First-principles data

compound & symmetry & case & theory & remark & result & experimental value \\
\hline
orthorhombic LuTi2Al2Ga2 & Imm2 & - & PBEsol & - & mean atomic volume 17.1 Å³/atom & - \\
rhombohedral MgScS2 & R-3m & - & HISS & without LO-TO splitting & highest Γ-point phonon frequency 322 cm^-1 & - \\
rhombohedral YGaH6 & R-3m & (0001)-plane biaxial strain: +1% & PBEsol & - & near-Fermi-level density of states (DOS, window half-width ≈ 0.2 eV) 0.110 states/eV per atom; total energy per atom referenced to zero strain 0.843 meV/atom; average in-plane normal stress (+ tensile, − compressive) 1.691 GPa & - \\
cubic Zr3As4 & I-43d & - & HSE06 & - & E_f -1.10 eV atom⁻¹ & - \\
orthorhombic ordered Sn0.5Ge0.25Si0.25O2 & Cmm2 & - & r2SCAN & - & direction-averaged hole mass mh (harmonic mean) 1.520 m_0 & - \\
monoclinic Sr2GeSe4 & P2_1/m & - & RS-DDH & - & calculated energy band gap 2.63 eV & Sr2GeSe4 (Ama2): band gap 2.0 eV (optical) \\
tetragonal NaMg2AlS4 & I-42m & (100)-plane biaxial strain: -2.4% & PBEsol & - & total energy per atom referenced to zero strain 5.179 meV/atom; average in-plane normal stress (+ tensile, − compressive) -1.581 GPa & - \\
tetragonal ordered Rb0.5Li0.5Cl & P4/nmm & - & DD-r2SCANH+SOC & - & calculated minimum direct band gap 8.736 eV & - \\